Calculated properties

We ran PET-OMAD-S (machine-learned potential) on La4ZrN5 [I4/m] and found that its lowest Γ-point phonon frequency excluding acoustic modes (imaginary reported as negative) is -210.9 cm⁻¹.
We ran LAK on beta-NaFeO2-type magnesium silicon nitride and found that its harmonic mean of the directional hole effective masses is 1.448 m0 and its median energy of optical excitations is 10.44 eV.
We ran DFT-PBEsol on rhombohedral MgHf2C [R3m, no. 160] and found that its enthalpy of formation is -0.50 eV/atom.
When tetragonal LiLuO2 [I4_1/amd, no. 141] (+1.5% equibiaxial strain in (110), other strain components zero) is calculated with TASK, the CBM effective mass is 0.48 m0.
We ran DFT (LDA) on monoclinic SrCaBi4O8 [Cm, no. 8] and found that its CBM effective mass is 0.46 m0.
When trigonal Cs2LiCrH6 [P-3m1, no. 164] (ferromagnetic) is calculated with DFT-PBEsol, the net magnetic moment μ is 0.30 Bohr magnetons per atom.
We ran r²SCAN+D3(BJ) on monoclinic C6H18BGaO [P2_1/c, no. 14] (under 1 GPa pressure) and found that its average volume per atom is 7.8 Å^3/atom. As measured, C6H18BGaO (P21/c) at ambient pressure has a volume of 9.26 Å³/atom (190 K, diffraction).
We ran DFT-PBEsol on hexagonal Ni3CuInBi [P-6m2, no. 187] and found that its enthalpy of formation is 0.14 eV/atom.